DFT results

According to BEEF-vdW, Pb₃Sn₃Se₂S₄ (space group P1) has an average volume per atom of 29.5 A^3/atom.
At the BLYP level, LaPd₂Ag₃ (space group P6/mmm) shows an average volume per atom of 21.7 A^3/atom.
According to OFR2, BaRuAs (space group P4/nmm) (-1% isotropic strain within the (001) plane) has an average volume per atom of 27.9 A^3/atom.
According to HSE, Ge₂Sn₃ (space group R3m) (+4.5% isotropic strain within the (0001) plane) has an average volume per atom of 32.2 A^3/atom.
According to GGA-PBEsol, majindeite (Mg₂Mo₃O₈) (remark: doubtful: the cells may differ in a second way, such as a distortion that only some of them made, so their differences needn't come from the stated change) has an average volume per atom of 11.4 A^3/atom. When it is measured, the volume is 10.93 Å³/atom (293 K, diffraction).
According to HSE, BaNi₃Li₂ (space group P6/mmm) has an average volume per atom of 15.7 A^3/atom.
According to r²SCAN, Cd₄S₂SeTe (space group R3m) has an average volume per atom of 28.5 A^3/atom.
At the DFT-LDA level, BiPTe₂IBr (space group Pm) shows an average volume per atom of 31.0 A^3/atom.
According to SevenNet-0 (machine-learned potential), Mo₃N₂ (space group R-3m) has an average volume per atom of 11.4 A^3/atom.
At the DFT-LDA level, TiO₃ (space group P6₃/mmc) shows an average volume per atom of 13.5 A^3/atom.
According to optB88-vdW, layered hexagonal MgMoN₂ (+1% isotropic strain within the (0001) plane) has an average volume per atom of 10.1 A^3/atom. Experiment gives unstrained MgMoN2 (P63/mmc) a volume of 9.68 Å³/atom (298 K, diffraction).
At the PET-OMat-S (machine-learned potential) level, BaHBr2 (space group P2/m) shows an average volume per atom of 30.1 A^3/atom.
At the optB88-vdW level, VO (space group P4/nmm) shows an average volume per atom of 9.0 A^3/atom. Measurements on VO (Fm-3m) find a volume of 8.57 Å³/atom (diffraction).
At the CHGNet 0.3.0 (machine-learned potential) level, Be₂SSe (space group P-4m2) (under uniaxial strain of +1.6% in the [110] direction) shows an average volume per atom of 16.0 A^3/atom.
According to r2SCAN+SOC, Ag₂HgSnS₄ (space group I-42m) (under uniaxial strain of +0.5% in the [001] direction) has an average volume per atom of 24.7 A^3/atom.
At the PET-OMAD-S (machine-learned potential) level, CuAl2-type In₂Cu shows an average volume per atom of 19.2 A^3/atom.
According to r²SCAN, WRhPt (space group Imm2) has an average volume per atom of 14.7 A^3/atom.
At the PET-OMat-S (machine-learned potential) level, Co2ZnSn (space group Fm-3m) shows an average volume per atom of 13.5 A^3/atom.
At the GGA-PBEsol level, TlAlPAs (space group Cc) shows an average volume per atom of 24.7 A^3/atom.
At the PET-OMat-S (machine-learned potential) level, HfZr₃C₄ (space group Pm-3m) shows an average volume per atom of 12.9 A^3/atom.
According to PET-MAD-S 1.6 (machine-learned potential), KBiTe2 (space group R3m) has an average volume per atom of 37.4 A^3/atom.
At the r²SCAN level, α-cristobalite GeO2 (space group P41212) (+1.5% uniaxial strain along [100]) shows an average volume per atom of 14.9 A^3/atom. When unstrained GeO2 (P42/mnm) is measured, the volume is 9.23 Å³/atom (diffraction).
According to r²SCAN, Zn₄P₂IBr (space group I-4) has an average volume per atom of 24.6 A^3/atom.
According to PET-OMAD-S (machine-learned potential), In₅Ga₂P₃As₄ (space group R3m) has an average volume per atom of 25.5 A^3/atom.